{"formula": "SnGeSi4", "sg": "P3m1", "case": "at 2 GPa", "xc": "PBE0", "theoretical lowest direct band-gap energy E_dir [eV]": 1.684}
{"formula": "BaO2", "sg": "Immm, #71", "xc": "vdW-DF3-opt1", "theoretical lowest direct band-gap energy E_dir [eV]": 1.933}
{"formula": "Bi3GaSeTe5", "sg": "Pm, #6", "xc": "rVV10", "remark": "doubtful: the gap is so narrow that the bands may be crossed or inverted", "theoretical lowest direct band-gap energy E_dir [eV]": 0.414}
{"formula": "AlBN2", "sg": "Cm, #8", "case": "+0.5% equibiaxial strain in (010)", "xc": "optB88-vdW", "theoretical lowest direct band-gap energy E_dir [eV]": 2.877}
{"formula": "Zn2Pb2STe3", "sg": "Pm, #6", "xc": "WC", "theoretical lowest direct band-gap energy E_dir [eV]": 0.461}
{"formula": "NiAs-type BaO", "case": "-2.4% axial strain in the [1-100] direction", "lab value": "unstrained BaO (NaCl type, Fm-3m): smallest direct gap 3.98 eV (single crystal, 2 K, direct gap at X point)", "xc": "B3LYP", "theoretical lowest direct band-gap energy E_dir [eV]": 4.259, "elastic strain energy [meV/atom]": 2.987, "uniaxial stress (tension positive) [GPa]": -1.850}
{"formula": "GaAl4P4As", "sg": "Imm2, #44", "xc": "HSE06", "theoretical lowest direct band-gap energy E_dir [eV]": 2.298}
{"formula": "SnGeSi2O8", "sg": "Cmmm, #65", "xc": "HSE06", "theoretical lowest direct band-gap energy E_dir [eV]": 4.603}
{"formula": "Ga2Sr3O6", "sg": "I4/mmm, #139", "xc": "PBEsol", "theoretical lowest direct band-gap energy E_dir [eV]": 1.974}
{"formula": "Pb3STe2", "sg": "P-3m1, #164", "xc": "r2SCAN", "theoretical lowest direct band-gap energy E_dir [eV]": 0.977}
{"formula": "bixbyite In2O3", "sg": "Ia-3", "case": "+2.4% biaxial strain in the (001) plane", "lab value": "unstrained In2O3 (Ia-3): band gap 2.6 eV", "xc": "HSE06", "theoretical lowest direct band-gap energy E_dir [eV]": 2.423}
{"formula": "Bi2Cu2O2SSe", "sg": "P4mm, #99", "lab value": "BiCuOS0.5Se0.5 (alloy, P4/nmm): band gap 0.89 eV (infrared diffuse reflectance)", "xc": "HSE06+D3(BJ)", "theoretical lowest direct band-gap energy E_dir [eV]": 1.670, "hole effective mass (harmonic mean over directions) [m₀]": 0.509, "G_Hill [GPa]": 48.69, "VRH Young's modulus [GPa]": 126.1, "elastic modulus C11 [GPa]": 183.1, "elastic modulus C12 [GPa]": 81.86}
{"formula": "LiNaSe", "sg": "F-43m, #216", "xc": "HSE06", "theoretical lowest direct band-gap energy E_dir [eV]": 3.522, "hole effective mass (harmonic mean over directions) [m₀]": 0.721}
{"formula": "Sc2CaO4", "sg": "Fd-3m, #227", "xc": "MS0", "theoretical lowest direct band-gap energy E_dir [eV]": 4.697}
{"formula": "P4Se4Br3Cl", "sg": "Cm, #8", "xc": "HISS", "theoretical lowest direct band-gap energy E_dir [eV]": 1.629}
{"formula": "MgO", "sg": "R3m, #160", "lab value": "MgO (rocksalt, Fm-3m): band gap 7.77 eV (300 K)", "xc": "HSE06", "theoretical lowest direct band-gap energy E_dir [eV]": 5.207}
{"formula": "Be6CdS7", "sg": "R3m, #160", "xc": "HISS", "theoretical lowest direct band-gap energy E_dir [eV]": 3.352, "hole effective mass (harmonic mean over directions) [m₀]": 0.695}
{"formula": "In2ZnS2Se2", "sg": "P1, #1", "case": "at 2 gigapascals", "xc": "HSE06", "theoretical lowest direct band-gap energy E_dir [eV]": 2.235}
{"formula": "Lu2La4O9", "sg": "P3m1, #156", "xc": "PBEsol", "theoretical lowest direct band-gap energy E_dir [eV]": 3.808}
{"formula": "Rb3CsTeHI", "sg": "Imm2, #44", "xc": "r2SCAN", "theoretical lowest direct band-gap energy E_dir [eV]": 2.540}
{"formula": "ZnCd4STe4", "sg": "R3m, #160", "xc": "HSE06", "theoretical lowest direct band-gap energy E_dir [eV]": 1.141, "hole effective mass (harmonic mean over directions) [m₀]": 0.259}
{"formula": "GaInTeS5", "sg": "P1, #1", "xc": "TM", "theoretical lowest direct band-gap energy E_dir [eV]": 1.923}
{"formula": "IrLiRb2I6", "sg": "P-3m1, #164", "xc": "HSE06", "theoretical lowest direct band-gap energy E_dir [eV]": 2.828}
{"formula": "Al4Ga2PNAs4", "sg": "Cm, #8", "xc": "HSE06", "theoretical lowest direct band-gap energy E_dir [eV]": 1.068}